- lithium selenogallate (space group I-42d): DFT-r2SCAN calculated band gap 2.70 eV [lab value: band gap 3.3 eV (powder, diffuse reflectance)]
- CrMo3Ru2 (space group R-3m), +2.4% biaxial strain in the (11-20) plane: HISS calculated band gap 0.00 eV